rVV10 run on ilmenite-type MgSiO3, indium on the silicon site (In_Si), 1 out of 8 (remark: doubtful: it includes the strain energy of another functional's geometry) finished: substitutional energy = 6.25 eV
MS-B86bl run on MnAgAl2 (space group P4/mmm, no. 123), (110) surface, 7.9 Å thick film finished: computed electronic band gap = 0.00 eV
DFT-LDA run on WSSe (space group Pnnm, no. 58) finished: computed electronic band gap = 0.96 eV [observed: WSSe (P3m1): optical gap = 1.84 eV (film, 1 layer, photoluminescence band centre)]
r²SCAN+D3(BJ) run on Rh3P2 (space group C222, no. 21), bismuth on the phosphorus site (Bi_P), 1 out of 12 finished: electronic DOS in a window of about ±0.4 eV centered on the Fermi energy = 0.388 states/eV per atom